First-principles data

We ran DFT-LDA on α-rhombohedral elemental boron and found that its volume per atom is 7.0 A^3/atom. Experimentally, B (R-3m) has a volume of 7.32 Å³/atom (diffraction).